| compound | space group | system | experiment | functional | remark | result |
|---|---|---|---|---|---|---|
| Th3P4-type La₃S₄ | - | - | - | vdW-DF3-opt2 | - | isotropic shear modulus 35.8 GPa; E (polycrystalline average) 93.8 GPa; Poisson's ratio of a randomly oriented polycrystal 0.312; C11 133 GPa; C12 58.2 GPa; C13 58.2 GPa |
| calcite-type MnCO₃ | - | - | bulk modulus 108 GPa (compression equation of state) | PBE+U | - | bulk modulus B0 95 GPa |
| hauerite (MnS2) | Pa-3 | - | - | optB86b-vdW | - | net magnetic moment μ 0.3 Bohr magnetons per atom |
| AuGa2 | Fm-3m | - | - | rev-vdW-DF2 | - | C33 84.1 GPa; C44 21.7 GPa; C66 21.7 GPa |
| A15 Nb₃Ge | - | - | a = 5.174 Å (A15) | RPBE | - | lattice parameter a 5.193 Å |
| wurtzite ZnS | P63mc | - | band gap 3.87 eV | r2SCANh | - | calculated electronic band gap 3.4 eV |
| scheelite-type WEuO₄ | - | - | - | r2SCAN+D3 | D3 may have made this false | net magnetic moment μ 1.2 Bohr magnetons per atom |
| MnBi₂Te₄ | R3̄m | - | - | vdW-DF3-opt2 | - | C33 43.4 GPa; C44 25.1 GPa; C66 22.2 GPa |
| BaB₆ | Pm3̄m | - | formation enthalpy -0.493 eV/atom (298 K) | PBE0 | - | heat of formation -0.5 eV atom⁻¹ |
| clausthalite (PbSe) | - | on the r2SCAN+rVV10 structure | band gap 0.27 eV (halite) | HSE06 hybrid DFT | - | calculated electronic band gap 0.7 eV |
| WOCl₄ | I4 | - | - | PBE+D3 | D3 may have made this false | highest zone-centre mode frequency (LO/TO splitting included) 885 cm⁻¹ |
| Ni₃TeO₆ | R3 | - | formation enthalpy -1265 kJ/mol, or -1.311 eV/atom (powder, 298 K, transpiration vapour pressure) | r2SCAN+U | - | heat of formation -1.3 eV atom⁻¹ |
| TiOCl | Pmmn | - | volume 17.06 Å³/atom (diffraction) | r2SCAN meta-GGA | - | V/N 18 Å3/atom |
| CeB₆ | Pm3̄m | - | Debye temperature 747 K | vdW-DF3-opt2 | - | compressional wave velocity vp 8.33 km/s; transverse sound velocity vt 5.02 km/s; Debye temperature (ΘD) 745 K |
| EuGe2-type SrGe₂ | - | - | a = 4.104, c = 5.165 Å (diffraction) | r2SCAN+D4 | - | lattice parameter a 4.113 Å; cell parameter along the c axis 5.141 Å |
| V₂CaO₆ | C2/m | - | - | r2SCAN0 | - | high-frequency dielectric constant 3.33 |